[rev-vdW-DF2] B2 CoFe (Pm-3m), -1.2% biaxial strain in the (110) plane: net magnetization = 2.22 μB per atom; vs measured: unstrained CoFe (CuZn type, Pm-3m): saturation moment per atom 2.35 μB (0 K, ordered state)
[DFT (r2SCAN)] Mn2InGa2 (Cmmm, No. 65) (remark: not the ground state): net magnetization = 1.47 μB per atom
[DFT (LDA)] ZrMn2O6 (P-31m, No. 162), P = 5 GPa (remark: not the ground state): net magnetization = 0.67 μB per atom
[BEEF-vdW] Fe3PbGe2 (P-6m2, No. 187): net magnetization = 1.11 μB per atom
[LAK] FePd (I4_1/amd, No. 141), +0.5% (001) biaxial strain: net magnetization = 1.75 μB per atom; vs measured: unstrained Fe0.5Pd0.5 (alloy, Fm-3m): saturation moment per atom 1.586 μB
[PBEsol+U] Rb2CrF5 (P4/mmm, No. 123), +3% (001) biaxial strain: net magnetization = 0.00 μB per atom
[DFT (PBEsol)] Mo3Rh2Co (P-6m2, No. 187), P = 2 GPa: net magnetization = 0.06 μB per atom
[DFT (r2SCAN)] Ba2RuAlO6 (Fm-3m, No. 225) (remark: not the ground state): net magnetization = 0.30 μB per atom
[rMS-RPBEl] MoVTe4 (P-6m2, No. 187): net magnetization = 0.17 μB per atom
[TASK] LiYNiSi (F-43m, No. 216), at the lattice parameters of LiYPdSi: net magnetization = 0.00 μB per atom
[DFT (r2SCAN)] Fe2RuGa3 (P4/mmm, No. 123) (remark: doubtful: it relaxed to a cell whose proportions differ from the given one's by over 8%): net magnetization = 0.73 μB per atom
[mBEEF] L12 Mn3Ge: net magnetization = 1.77 μB per atom; vs measured: Mn3Ge (D0_22, I4/mmm): saturation moment per atom 0.23 μB (298 K, composition Mn3.4Ge)
[r²SCAN+rVV10] Sr2CoZnO2Se2 (P3m1, No. 156) (remark: not the ground state): net magnetization = 0.38 μB per atom
[HSE06+D3(BJ)] Cu3AgBr4Cl4 (C2/m, No. 12): net magnetization = 0.23 μB per atom
[DFT (r2SCAN)] AlB2-type CrB2 (P6/mmm), +1.5% shear strain between [1-100] and [11-20]: net magnetization = 0.67 μB per atom
[PBEsol+U] MnSiO3 (R-3, No. 148), +0.8% (0001) biaxial strain: net magnetization = 0.00 μB per atom
[r²SCAN+rVV10+SOC] TiMoS2Te2 (P-6m2, No. 187): net magnetization = 0.01 μB per atom
[DFT (LDA)] Mn2CoGa (F-43m, No. 216), +3.6% (001) biaxial strain (remark: doubtful): net magnetization = 0.51 μB per atom; vs measured: unstrained Mn2CoGa (F-43m): saturation moment per atom 0.5125 μB (polycrystal, 5 K, SQUID VSM magnetisation)
[HISS] L10 MnPd (P4/mmm) (remark: not the ground state): net magnetization = 2.44 μB per atom
[PBEsol+SOC] ScTiFe4 (F-43m) (remark: doubtful): net magnetization = 1.00 μB per atom
[hybrid DFT (HSE06)] Sr2MnO4 (I4/mmm), +1.2% biaxial strain in the (100) plane (remark: not the ground state): net magnetization = 0.43 μB per atom
[DFT (r2SCAN)] CoIrNi4Cu2 (I4/mmm, No. 139): net magnetization = 0.66 μB per atom
[r²SCAN+rVV10] FeInF6 (R-3) (remark: not the ground state): net magnetization = 0.62 μB per atom
[optB86b-vdW] Y3Co2Pd (P4/mmm, No. 123): net magnetization = 0.18 μB per atom
[hybrid DFT (HSE06)] LaOsH6 (R-3m, No. 166), at the lattice parameters of ThOsH6: net magnetization = 0.12 μB per atom
[DFT (PBEsol)] NaIrF6 (R-3, No. 148) (remark: doubtful: it relaxed to a cell whose proportions differ from the given one's by over 8%): net magnetization = 0.25 μB per atom
[rVV10] TiPd2Zn3 (P4mm, No. 99): net magnetization = 0.09 μB per atom
[DFT (PBEsol)] HfCo3Zn2 (P4/mmm, No. 123): net magnetization = 0.01 μB per atom
[HISS] Ca2CoPt3 (R-3m, No. 166) (remark: not the ground state): net magnetization = 0.31 μB per atom
[DFT (r2SCAN)] Fe3SnAl2 (P4/mmm) (remark: doubtful: it relaxed to a cell whose proportions differ from the given one's by over 8%): net magnetization = 1.11 μB per atom
[M06-SX] Cu2MnSiSe4 (I-42m, No. 121), +1.6% (001) biaxial strain: net magnetization = 0.62 μB per atom
[PBEsol+SOC] MnFe2Al3 (P4/mmm, No. 123), P = 4 GPa: net magnetization = 0.52 μB per atom